Calculated properties

DFT-PBEsol gives ordered Hf0.4Zr0.6N in No. 12 (+2.4% equibiaxial strain in (010)) a lattice constant a of 10.87 angstrom, a unit cell dimension b of 3.148 angstrom, a unit-cell edge length c of 8.040 angstrom, a calculated density of 9.714 g/cm3, an average distance from each atom to its closest neighbor of 2.256 angstrom and a shortest Hf–X distance (X in the first shell) of 2.237 angstrom. DFT-PBEsol gives YCd3 in No. 225 a single-crystal elastic constant C44 of 41.47 GPa, a νH of 0.329, a polycrystalline longitudinal sound velocity of 3.597 km/s, a polycrystalline transverse sound velocity of 1.816 km/s and a Debye temperature derived from elastic moduli of 216.7 K. DFT-PBE gives a sheet of SnSb2Te4 a softest optical mode frequency at q = 0 (negative if unstable) of 31.48 cm^-1. DFT-PBEsol gives a nanosheet of ordered Hf0.5Ti0.5Se2 (same cell size and shape as HfZrSe4) (remark: doubtful: the gap is so narrow that the bands may be crossed or inverted) a theoretical lowest direct bandgap of 0.096 eV. PBE+D3(BJ) gives ordered GaTe0.5Se0.5 in No. 156 a mean atomic volume of 27.2 A^3/atom. DFT-PBE gives Zr3Si3N8 in No. 146 (under uniaxial strain of -0.8% in the [0001] direction) a lattice constant a of 9.321 angstrom, a unit-cell edge length c of 6.693 angstrom, a calculated density of 4.650 g/cm3, an average distance from each atom to its closest neighbor of 1.812 angstrom, a shortest N–X distance (X in the first shell) of 1.712 angstrom and a maximum first-shell N–neighbour separation r_max of 1.983 angstrom. DFT-PBE gives Na2MoCl3Br3 in No. 160 a calculated density of 2.936 g/cm3, an average distance from each atom to its closest neighbor of 2.566 angstrom, a lattice constant a of 7.258 angstrom, a unit-cell edge length c of 18.15 angstrom and an average distance from the Na site to its 12 nearest neighbors of 3.660 angstrom. WC predicts that AuCu3-type ScIn3 in Pm-3m (remark: doubtful) has an average vF of 5.742 10⁵ m/s. DFT-PBEsol gives a nanosheet of GeBi2Te4 a harmonic mean of the directional hole effective masses of 0.485 m_e. DFT (LDA) gives orthorhombic silicon diselenide in No. 72 (+3% (100) biaxial strain, out-of-plane dimension fixed) (remark: doubtful: it relaxed to a cell whose proportions differ from the given one's by over 8%; without LO-TO splitting) a highest Γ-point phonon frequency of 494 cm^-1. Experiment gives unstrained SiSe2 (bulk chain structure of edge-sharing tetrahedra, Ibam) a highest zone-centre phonon of 515 cm⁻¹ (Raman). DFT-PBE gives cubic niobium nitride a B0 of 306 GPa. As measured, it has a bulk modulus of 292 GPa (single crystal, from measured single-crystal elastic constants). HSEsol predicts that GeSc2SeTe3 in Imm2 has a theoretical lowest direct bandgap of 0.816 eV. MACE-MPA-0+D3(BJ) (machine-learned potential) predicts that ordered Sc0.5Ga0.25Al0.25N in No. 44 (under uniaxial strain of +1.5% in the [010] direction) has an energy difference ΔE with respect to the unstrained lattice of 1.906 meV per atom and a uniaxial stress (tension positive) of 3.909 GPa. DFT-PBEsol predicts that Ta2CrC3 in P-3m1 has a formation energy per atom of -0.39 eV atom⁻¹. DFT (LDA) predicts that AsFeNi2O6 in No. 146 has a theoretical electronic band gap of 0.00 eV. DFT-PBE gives a nanosheet of ordered MoS1.5Se0.5 a theoretical electronic band gap of 1.61 eV. PET-MAD-S 1.6 (machine-learned potential) gives MgCuZn in No. 74 (+0.8% equibiaxial strain in (001)) an energy difference ΔE with respect to the unstrained lattice of 0.923 meV per atom and a ⟨σ∥⟩ (tension positive) of 1.212 GPa. DFT-r2SCAN predicts that Na2NCl in No. 187 has a mean atomic volume of 18.5 A^3/atom. DFT-PBEsol gives TaSbSe5 in No. 63 a mean atomic volume of 44.9 A^3/atom. revPBE predicts that Zr3Mg in No. 223 (remark: doubtful: it includes the strain energy of another functional's geometry) has a formation energy per atom of 0.11 eV atom⁻¹. rev-vdW-DF2 gives h-BN in P63/mmc (remark: without LO-TO splitting) a highest Γ-point phonon frequency of 1346 cm^-1. Experiment gives it a highest zone-centre phonon of 1366 cm⁻¹ (hexagonal, AA' stacking, Raman spectroscopy). DFT-PBEsol predicts that double perovskite MgLa2TiO6 (applied [010]–[100] shear of +0.75%) (remark: doubtful) has a harmonic mean of the directional hole effective masses of 1.143 m_e. r2SCAN+D3(BJ) predicts that PbFCl-type calcium hydride bromide (+2% (001) biaxial strain, out-of-plane dimension fixed) (remark: without LO-TO splitting) has a highest Γ-point phonon frequency of 1021 cm^-1. GFN1-xTB (tight binding) predicts that Si2CN4 in No. 41 (+2% (001) biaxial strain, out-of-plane dimension fixed) has an electron effective mass m* of 1.51 m_e. DFT-PBE gives LiOsCa2O6 in No. 225 a lattice constant a of 7.718 angstrom, a calculated density of 5.393 g/cm3, an average distance from each atom to its closest neighbor of 2.060 angstrom, a shortest Ca–X distance (X in the first shell) of 2.729 angstrom and a maximum first-shell Ca–neighbour separation r_max of 2.729 angstrom. DFT-PBEsol predicts that Ni2ZnPb in No. 225 has a formation energy per atom of 0.07 eV atom⁻¹. GFN1-xTB (tight binding) predicts that ordered In0.25Ga0.75P in No. 160 (+3% equibiaxial strain in (0001)) has an energy difference ΔE with respect to the unstrained lattice of 17.52 meV per atom and a ⟨σ∥⟩ (tension positive) of 3.864 GPa. DFT-PBEsol gives a nanosheet of ordered InTe0.5Se0.5 (remark: without LO-TO splitting) a highest Γ-point phonon frequency of 213 cm^-1. PW91 gives Mg3P2 in P-3m1 an electron effective mass m* of 0.34 m_e. HSE06@PBE gives Ag5PS4I2 in No. 38 (+2% (001) biaxial strain, out-of-plane dimension fixed) a theoretical electronic band gap of 2.01 eV. PET-MAD-S 1.6 (machine-learned potential) gives Sn2GeC in No. 115 a formation energy per atom of 0.59 eV atom⁻¹. DFT-PBEsol gives MgGeN2 in R3m (-0.8% biaxial strain in the (0001) plane) an energy difference ΔE with respect to the unstrained lattice of 1.722 meV per atom and a ⟨σ∥⟩ (tension positive) of -2.746 GPa.